First-principles data

We ran r2SCAN+rVV10 on α-CuAlCl4 and found that its hole self-trapping energy is 0.19 eV and its position of the hole polaron level relative to the valence band edge is 0.51 eV.
When orthorhombic Bi1 La3 O7 in Cmcm is calculated with HSE06, the calculated band gap Eg is 2.72 eV.
When rhombohedral Ca5 O4 S1 in R-3m is calculated with r2SCAN, the G-modulus is 69 GPa and the modulus of elasticity in tension is 167 GPa.
We ran HSE06 on triclinic Al1 Cu7 Ge3 Mn4 Se16 Yb1 in P1 (remark: the magnetic order is undecided) and found that its net magnetization is 0.00 μ_B/atom.
We ran r2SCAN+rVV10, against HSE06's band edges on N_O in monoclinic Nb2 O7 Sn2 in C2/c and found that its donor CTL below the CB minimum is 2.34 eV, its acceptor energy level EA measured from the top of the valence band is 0.57 eV and its distance of the deepest charge transition level from the closer band edge is 0.57 eV.
We ran DD-RSH-CAM with spin-orbit coupling on Sn3O4F4 in P2/c and found that its calculated excess of the smallest direct bandgap over the fundamental bandgap at the DD-RSH-CAM level is 0.00 eV.
When monoclinic Mg2 O7 V2 in P2_1/c is calculated with r2SCAN, the G-modulus is 36 GPa and the modulus of elasticity in tension is 94 GPa.
We ran r2SCAN+rVV10 on a (11-1)-oriented monoclinic C1 F6 O2 Te1 surface in P2/m and found that its surface energy is 0.13 J/m2.
When the (101) surface of Lu2FeIr5B2 in P4/mbm is calculated with r2SCAN, the workfunction is 3.69 eV.
When a (0001)-oriented trigonal Co3 Cu2 Pt1 surface in P-3m1 (slab: large) is calculated with r2SCAN, the ΔE_C* (r2SCAN) is 3.48 eV, the CH3 adsorption energy using the regularized-restored SCAN (r²SCAN) functional is 0.64 eV and the r²SCAN adsorption energy difference ΔE_C − ΔE_CH3 is 2.85 eV.
We ran r2SCAN+rVV10 on orthorhombic Ba2 O3 Pd1 in Immm and found that its average volume per atom is 17.3 Å³/atom. Experiment gives it a volume of 17.39 Å³/atom (diffraction).
When hexagonal B4 Co11 Th3 in P6/mmm is calculated with r2SCAN, the formation energy is -0.27 eV atom⁻¹.
When tetragonal Be2 Ga6 Ir7 Pt1 in P4mm is calculated with r2SCAN, the mass density is 15.57 g/cm³, the cohesive energy of the solid is 5.51 eV atom⁻¹ and the density of states at the Fermi level is 0.185 per eV per atom.
We ran r2SCAN on Ti6Ta3Au4C6 in R3m and found that its G-modulus is 100 GPa and its modulus of elasticity in tension is 257 GPa.
When tetragonal Cl2 Nd3 Zn2 in I4/mmm is calculated with r2SCAN+rVV10, the incompressibility is 60 GPa.
When tetragonal In2 Se3 in I4_1/amd is calculated with the study of doping limits (r2SCAN+rVV10, against HSE06's band edges), the Fermi-level limit for hole doping, measured upward from the top of the valence band is 0.66 eV and the depth of the n-type pinning level below the bottom of the conduction band is -0.65 eV.